DFT results

## C5HfNb2Ta2 [C2/m]
r2SCAN+SOC results
calculated band gap: 0.00 eV

## MgCd4S5 [R3m]
DFT (r2SCAN) results
calculated band gap: 1.79 eV

## AgGaOS [P21/c], (110) slab, 9.2 Å thick layer
hybrid DFT (HSE06) results
calculated band gap: 2.51 eV

## As3Bi2Ni4PSb2 [P1]
hybrid DFT (HSE06) results
calculated band gap: 0.00 eV

## Cu4Ge2Te3Se3 [P1]
DFT (PBEsol) results
calculated band gap: 0.00 eV

## Cs2Se, (010) slab, thickness ≈ 10 Å, Rb substituted for the outermost Cs
DFT (r2SCAN) results
calculated band gap: 2.11 eV

## Cu6La2P3 [P-62m], (10-10) slab, 18.5 Å thick layer
hybrid DFT (HSE06) results
calculated band gap: 0.00 eV

## CoCu3Ni [R3m], (11-20) slab, 5.0 Å thick layer
SOGGA results
calculated band gap: 0.00 eV

## β-Ni2O7P2, (110) slab, 5.0 Å thick layer
hybrid DFT (HSE06) results
remark: not the ground state
calculated band gap: 4.17 eV

## SrMg3SnN4 [Cm], (010) surface, 3.4 Å film
hybrid DFT (HSE06) results
calculated band gap: 1.30 eV

## GdRuSi [P4/nmm], (100) slab, 4.2 Å thick layer
v2-sregTM results
calculated band gap: 0.00 eV

## BaY3Ru [Pmma], (001) surface, 13.3 Å film
DFT (PBEsol) results
calculated band gap: 0.00 eV

## MgN2Zr [I41/amd], (101) slab, 4.0 Å thick layer
hybrid DFT (HSE06) results
remark: doubtful
calculated band gap: 2.80 eV

## Y4O3 [Fmmm]
DFT (PBEsol) results
remark: doubtful: it relaxed to a cell whose proportions differ from the given one's by over 8%
calculated band gap: 0.00 eV

## MoSiV2 [Ama2], (110) slab, 5.8 Å thick layer
r2SCAN+D3(BJ) results
calculated band gap: 0.00 eV

## Mg2ScY3 [P4/mmm]
hybrid DFT (HSE06) results
calculated band gap: 0.00 eV

## pseudobrookite O5Sc2Ti, (001) slab, 10.0 Å thick layer
hybrid DFT (HSE06) results
calculated band gap: 5.26 eV

## Nb4GeSe8 [C2/m]
vdW-DF2 results
calculated band gap: 0.00 eV

## HfIn2, (001) slab, thickness ≈ 13 Å, Al substituted for the outermost In
rev-vdW-DF2 results
calculated band gap: 0.00 eV

## Co5Pt4, (110) film, about 11 Å thick ({100} on the underlying cubic axes)
DFT (r2SCAN) results
calculated band gap: 0.00 eV

## AuCoSn4, (10-10) slab, thickness ≈ 8 Å, indexed as {211} in the underlying cubic cell, In substituted for the outermost Sn
DFT (LDA) results
calculated band gap: 0.00 eV

## EuGe3Ni [I4mm]
DFT (PBEsol) results
calculated band gap: 0.00 eV
experiment: band gap = 0 eV (metallic, no gap)

## La2Pt2SbP [P3m1], (11-20) surface, 8.8 Å film
DFT (PBEsol) results
calculated band gap: 0.17 eV

## CuZr8 [I4/mmm], (100) slab, 18.9 Å thick layer
r2SCAN+SOC results
calculated band gap: 0.00 eV